First-principles data

With DFT-r2SCAN, we obtain for Pd<sub>2</sub>Au<sub>7</sub>In<sub>3</sub> intermetallic [P4/mmm, No. 123] a ρ<sub>calc</sub> of 15.07 g/cm³, an energy above the convex hull of competing phases of -19 meV per atom, a crystal binding energy relative to isolated atoms of 3.54 eV atom⁻¹ and a DOS(E<sub>F</sub>) of 0.24 per eV per atom. With HSEsol, we obtain for the lithium barium telluride Li<sub>4</sub>BaTe<sub>3</sub> [P4/mmm, No. 123] a theoretical direct gap E<sub>g</sub>^dir of 2.04 eV, a ρ<sub>calc</sub> of 4.46 g/cm³ and an energy above the convex hull of competing phases of 22 meV per atom. Calculations on the nickel manganese chromium selenide NiMn<sub>2</sub>Cr<sub>2</sub>Se<sub>6</sub> [C2/m, No. 12] with DFT-r2SCAN yield a ΔH<sub>f</sub> of -0.8 eV atom⁻¹. With DFT-r2SCAN, we obtain for CoMn<sub>4</sub>B<sub>2</sub>P [I4/mcm, No. 140] an average volume per atom of 10 Å^3/atom. Calculations on Li3Cr2O5 [P-1] with r²SCAN+U yield a theoretical E<sub>g</sub> of 0.5 eV. With DD-r²SCANH with spin-orbit coupling, we obtain for the rubidium silver carbide Rb<sub>3</sub>AgC<sub>4</sub> [R-3m, No. 166] a theoretical E<sub>g</sub> of 5.6 eV. With DFT-r2SCAN, we obtain for the yttrium thorium oxide Y<sub>2</sub>Th<sub>5</sub>O<sub>13</sub> [P1, No. 1] a ΔH<sub>f</sub> of -4.1 eV atom⁻¹. With DFT-r2SCAN, we obtain for the dysprosium tantalum oxide DyTaO<sub>4</sub> [P2/c, No. 13] (remark: 4f moments left out) a magnetization M of 0.0 μ_B/atom. Calculations on the platinum boride Pt<sub>5</sub>B<sub>4</sub> [Cmcm, No. 63] with DFT-PBE yield an average volume per atom of 14 Å^3/atom. Calculations on Li3Y2AsP2 [R3m] with DFT-r2SCAN yield a magnetization M of 0.0 μ_B/atom. With diffusion Monte Carlo on cohesion (with LDA's fixed nodes, against r²SCAN), we obtain for T2-Al<sub>2</sub>MgC<sub>2</sub> [P-3m1, No. 164] a DMC correction to the cohesive energy of -0.08 eV atom⁻¹. With r²SCAN+U, we obtain for CrCO<sub>3</sub> [C2/m, No. 12] a highest magnetic moment on any atom of 3.04 Bohr magnetons, a magnetization of 0.00 T and an energy change from FM to the most stable non-FM ordering of -14 meV per magnetic atom. With r²SCAN+U+rVV10, we obtain for Cs2Mn3Cl8 [C2/m] a magnetization M of 0.0 μ_B/atom. With r²SCAN+rVV10, we obtain for Ga<sub>2</sub>Na<sub>2</sub>SiS<sub>6</sub> [Fdd2, No. 43] a ΔH<sub>f</sub> of -1.0 eV atom⁻¹. Calculations on CuS6 [C2] with DFT-PBE yield a theoretical direct gap E<sub>g</sub>^dir of 1.43 eV. Calculations on Na3YCu2Se4 [P21/m] with DFT-HSE06 yield an average volume per atom of 22 Å^3/atom. With DFT-r2SCAN, we obtain for the radium actinium bismuth oxide Ra<sub>2</sub>AcBiO<sub>6</sub> [R-3, No. 148] an average volume per atom of 18 Å^3/atom. Calculations on SrSiOS<sub>2</sub> [P2<sub>1</sub>/c, No. 14] with DFT-r2SCAN yield a ΔH<sub>f</sub> of -2.1 eV atom⁻¹. Calculations on the iron selenide Fe<sub>2</sub>Se<sub>3</sub> [Imm2, No. 44] with DFT-r2SCAN yield a ρ<sub>calc</sub> of 4.74 g/cm³ and a crystal binding energy relative to isolated atoms of 3.69 eV atom⁻¹. Calculations on UO2(OH)2 [P21/c] with r²SCAN+rVV10 yield a ρ<sub>calc</sub> of 5.75 g/cm³, an energy above the convex hull of competing phases of 13 meV per atom and a crystal binding energy relative to isolated atoms of 5.46 eV atom⁻¹. Experimentally, UO2(OH)2 (β, Pbca) has a density of 5.73 g/cm³. With r²SCAN+rVV10, we obtain for the nickel telluride Ni<sub>2</sub>Te [P4/nmm, No. 129] a ρ<sub>calc</sub> of 9.32 g/cm³, an energy above the convex hull of competing phases of 95 meV per atom, a crystal binding energy relative to isolated atoms of 4.15 eV atom⁻¹ and a DOS(E<sub>F</sub>) of 0.75 per eV per atom. With DFT-HSE06, we obtain for LiBeCO<sub>3</sub>F [P6<sub>3</sub>, No. 173] a magnetization M of 0.0 μ_B/atom. With r²SCAN+rVV10, we obtain for CdI2-type HfTe<sub>2</sub> a shear modulus G of 21 GPa and an E-modulus of 50 GPa. With DFT-r2SCAN, we obtain for NaAg2TaTe4 [P-42m] an average volume per atom of 39 Å^3/atom. Calculations on the rubidium cobalt oxide RbCoO<sub>2</sub> [Ima2, No. 46] with r²SCAN+U yield a ρ<sub>calc</sub> of 4.40 g/cm³. Experimentally, RbCoO2 (orthorhombic, Pbca) has a density of 4.46 g/cm³ (powder, directly measured, not X-ray density). Calculations on KAuBr3Cl [P-1] with r²SCAN+rVV10 yield a ΔH<sub>f</sub> of -0.9 eV atom⁻¹. With DFT-HSE06, we obtain for the barium copper scandium selenide BaCuScSe<sub>3</sub> [Cmcm, No. 63] a theoretical E<sub>g</sub> of 1.4 eV. With r²SCAN+rVV10, we obtain for BiNb2S4 [P-3m1] a ΔH<sub>f</sub> of -1.0 eV atom⁻¹. With a Pourbaix diagram (r²SCAN+rVV10, with tabulated energies of ions and oxides), we obtain for BiSrO<sub>2</sub>Cl [I4<sub>1</sub>/amd, No. 141] (pH: 7) an aqueous decomposition free energy ΔG<sub>pbx</sub> at 0.8 V and pH 7 of 0.23 eV atom⁻¹, a proportion of atoms other than O and H forming aqueous or gaseous species at 0.8 V and pH 7 of 56 % and a volume of O-bearing solid corrosion products normalized to the volume of material consumed (pH 7, 0.8 V) of 0.5. Calculations on the potassium magnesium nitride KMgN [Cmce, No. 64] with DFT-r2SCAN yield a theoretical direct gap E<sub>g</sub>^dir of 0.75 eV. Calculations on P<sub>2</sub>H<sub>6</sub>SSe [R3m, No. 160] with r²SCAN+D4 yield a theoretical direct gap E<sub>g</sub>^dir of 3.33 eV. Calculations on CdZrF6 [Fm-3m] with r²SCAN+U yield a ρ<sub>calc</sub> of 3.48 g/cm³ and an energy above the convex hull of competing phases of 29 meV per atom.